ordered In₀.₇₅Al₀.₂₅P (Pm) by DFT-r2SCAN → density ρ 4.227 g/cc, average distance from each atom to its closest neighbor 2.462 angstrom, unit-cell parameter a 6.719 angstrom, b lattice parameter 4.088 angstrom, c 7.085 angstrom, angle between the a and c axes of the conventional cell 90.06 °
ordered Ba₀.₅Ca₀.₅AgSn (Imm2), -2.25% biaxial strain in the (100) plane, other dimensions held by DFT-r2SCAN → DOS within ~0.2 eV of E_F 0.271 states/eV per atom, total energy per atom referenced to zero strain 9.244 meV atom⁻¹, mean in-plane normal stress in the tension-positive convention -2.506 GPa
MnP-type IrSi (Pnma) by DFT-r2SCAN → DOS within ~0.4 eV of E_F 0.376 states/eV per atom
ordered In₀.₅Ga₀.₅Sb (P2/m) by DFT-r2SCAN → density ρ 6.696 g/cc, average distance from each atom to its closest neighbor 2.894 angstrom, unit-cell parameter a 5.120 angstrom, b lattice parameter 4.137 angstrom, c 5.297 angstrom, angle between the a and c axes of the conventional cell 108.9 °
NdGeBi (Cmcm) by PBEsol+SOC → theoretical E_g 0.0 eV
Tl₃SO₄F (P4̄3m), on the lattice of Cs3SO4F by DFT-r2SCAN → lowest optical phonon frequency at Γ (imaginary shown as negative) -99.60 cm⁻¹
Na₂HgSnSe₄ (I4̄) by SevenNet-0 (machine-learned potential) → E_form -0.6 eV per atom
ordered In₀.₂Al₀.₈N (I4̄m2) by MACE-MPA-0 (machine-learned potential) → lowest optical phonon frequency at Γ (imaginary shown as negative) 121.6 cm⁻¹
ordered Sc₀.₂₅In₀.₂₅Al₀.₅N (P4̄m2), +2.4% biaxial strain in the (100) plane, other dimensions held by DFT-PBEsol → total energy per atom referenced to zero strain 16.85 meV atom⁻¹, mean in-plane normal stress in the tension-positive convention 8.742 GPa
Tl2VF6 (Fm-3m), +1.6% uniaxial strain along [111], other dimensions held by DFT-PBEsol (remark: doubtful: the average over energy may be far from the value at the Fermi level itself, and can even change the other way) → DOS within ~0.2 eV of E_F 0.873 states/eV per atom
HfSe₂ (R3̄m), at 1 GPa by rev-vdW-DF2 → mean atomic volume 25 Å³ per atom
TiSiC₂ (R3m), at 1.5 GPa by DFT-PBEsol → mean atomic volume 11 Å³ per atom
Ag₂InBO₄ (I4̄) by SevenNet-0 (machine-learned potential) → mean atomic volume 13 Å³ per atom
CoPd3Si8 (Pm-3m) by DFT-r2SCAN → DOS within ~0.4 eV of E_F 0.220 states/eV per atom
ScRh₂Pt (P4/mmm) by PET-OMat-S (machine-learned potential) → elastic stiffness constant C44 120.8 GPa, Poisson's ratio from the Hill-averaged bulk and shear moduli 0.283, speed of sound (longitudinal, polycrystalline) 5.057 km s⁻¹, transverse elastic wave velocity in the polycrystal 2.781 km s⁻¹, θ_D from elastic constants 370.9 K
ordered In₀.₄Sc₀.₆N (C2/m) by DFT-r2SCAN (remark: doubtful) → orientationally averaged effective hole mass (harmonic average) 0.529 m₀
Cs₃H₂I (P3̄m1) by DFT-PBEsol → mean atomic volume 38 Å³ per atom
PdCoO₂ delafossite, at 7.5 GPa by HISS → DOS within ~0.2 eV of E_F 0.065 states/eV per atom
Y₆InAgZn₄ (I4/mmm) by DFT (LDA) (remark: doubtful: it includes the strain energy of another functional's geometry) → E_mix (ref. Y₃AgZn₂ and Y₃InZn₂, both P4/mmm) 11.22 meV atom⁻¹
L12 MnNi3 (Pm-3m), -1% uniaxial strain along [001] by DFT-HSE06 → mean atomic volume 12 Å³ per atom; vs measured: unstrained MnNi3 (Pm-3m): volume 11.60 Å³/atom (diffraction)
ordered Cd₀.₂₅Zn₀.₇₅Se₀.₇₅Te₀.₂₅ (P3m1) by DFT-HSE06 (remark: doubtful: it includes the strain energy of another functional's geometry) → E_form -0.7 eV per atom
Co₂AuSi₂ (P4/mbm) by DFT-HSE06 → DOS within ~0.2 eV of E_F 0.214 states/eV per atom
C₃Ge₂Si (Imm2) by DFT-PBEsol → theoretical minimum vertical band gap 1.579 eV
ordered Hg₀.₂₅Zn₀.₇₅S₀.₇₅Te₀.₂₅ (R3m), +0.8% uniaxial strain along [1-100] by DFT-PBEsol → total energy per atom referenced to zero strain 0.113 meV atom⁻¹, σ (uniaxial, tension positive) 0.330 GPa
ZrAu₄ (I4/m) by DFT-HSE06 (remark: without LO-TO splitting) → ω_max(Γ) 177 cm⁻¹
CsLiPdO2 (C2/m) by DFT-HSE06 → conduction-band effective mass 0.62 m₀
stannite Ag₂ZnSnTe₄ by DFT-HSE06 → theoretical minimum vertical band gap 0.464 eV, orientationally averaged effective hole mass (harmonic average) 0.153 m₀
Ta₂CrIr (P4/mmm), -3.6% biaxial strain in the (001) plane by DFT-PBEsol → mean atomic volume 15 Å³ per atom
Ca₂MgO₃ (P3̄m1) by DFT-PBEsol → low-frequency dielectric constant 15
cubic perovskite CaFeO₃ (Pm3̄m) by v2-sregTM → magnetic moment 0.7 Bohr magnetons per atom
Fr₂ZnH₄ (I4/mmm) by DFT-HSE06 → conduction-band effective mass 0.32 m₀
KLaSn₂O₆ (Imm2) by DFT-PBEsol → orientationally averaged effective hole mass (harmonic average) 1.637 m₀